Calculations on rhombohedral CuIn (No. 166) (at p = 20 GPa) with r2SCAN meta-GGA yield a density of states N(E) averaged over approximately EF ± 0.2 eV of 0.317 states/eV per atom and a mean carrier speed at the Fermi energy of 11.89 10⁵ m/s. Calculations on rhombohedral TaTi4C5 (No. 166) ((0001) plane strained biaxially by +1.5%) with r²SCAN+rVV10 yield a density of states N(E) averaged over approximately EF ± 0.2 eV of 0.205 states/eV per atom, a total energy per atom referenced to zero strain of 8.721 meV atom⁻¹ and a direction-averaged in-plane stress σip (positive for tension) of 8.958 GPa. Calculations on orthorhombic SbB3N4 (No. 44) (at p = 3 GPa) with optB86b-vdW yield a density of states N(E) averaged over approximately EF ± 0.2 eV of 0.210 states/eV per atom. With DFT (PBEsol), we obtain for tetragonal ScCu2 (No. 139) (at p = 10 GPa) a density of states N(E) averaged over approximately EF ± 0.2 eV of 0.369 states/eV per atom, a mean carrier speed at the Fermi energy of 5.132 10⁵ m/s and a melting point of 1373 K. Experiment gives ScCu2 (I4/mmm) at ambient pressure a melting point of 1263 K. Calculations on B2 TiFe with DFT (PBEsol) (remark: doubtful) yield a density of states N(E) averaged over approximately EF ± 0.2 eV of 0.296 states/eV per atom. With DFT (PBE), we obtain for monoclinic CrFeB8 (No. 10) (remark: doubtful) a density of states N(E) averaged over approximately EF ± 0.2 eV of 0.183 states/eV per atom. Calculations on orthorhombic ZrMoGeSi3 (No. 38) (fixed WMoGeSi3 cell) with WC yield a density of states N(E) averaged over approximately EF ± 0.2 eV of 0.381 states/eV per atom. With DFT (PBEsol), we obtain for tetragonal FeGa2 (No. 123) (fixed FeSi2 cell) a density of states N(E) averaged over approximately EF ± 0.2 eV of 0.683 states/eV per atom, a mean carrier speed at the Fermi energy of 3.208 10⁵ m/s, a degree of spin polarisation around EF of -29.05 % and a largest atomic spin magnetic moment of 0.484 μ_B.